Compound, Symmetry, Functional, Bulk elastic modulus [GPa], experimental value
GaSbTe, #62, r2SCAN+rVV10, 29, -
Ce6O12Pa, #148, r2SCAN meta-GGA, 139, -
ordered Hf0.5Ti0.5Pd3, #194, r2SCAN meta-GGA, 196, -
LaNi2Zn5, #71, r2SCAN meta-GGA, 86, -
Br6Li2Mo, #148, r2SCAN+U+rVV10, 18, -
Ag3Se4Te, #65, DFT (PBEsol), 73, -
Hg2La, #191, r2SCAN+D4, 59, -
AsNb, #62, r2SCAN meta-GGA, 145, "AsNb (tetragonal, I41md): bulk modulus = 179.6 GPa (powder, 300 K, high-pressure XRD)"